First-principles data

C₂GeSi₅ (Cm)
functional: PET-OMat-S (machine-learned potential)
cell volume per atom: 15.5 Å³/atom

W₃Mo₅N₈ (P3̄m1), -3% uniaxial strain along [1-100]
functional: r2SCAN
cell volume per atom: 9.9 Å³/atom

Pb₂Rh (I4/mcm)
functional: revTPSS
cell volume per atom: 21.4 Å³/atom
measured: volume 21.64 Å³/atom (diffraction)

NaMo6Se8 (R-3), +2.4% biaxial strain in the (0001) plane
functional: PET-MAD-S 1.6 (machine-learned potential)
cell volume per atom: 22.2 Å³/atom
measured: unstrained NaMo6Se8 (R-3): volume 20.66 Å³/atom (300 K, diffraction)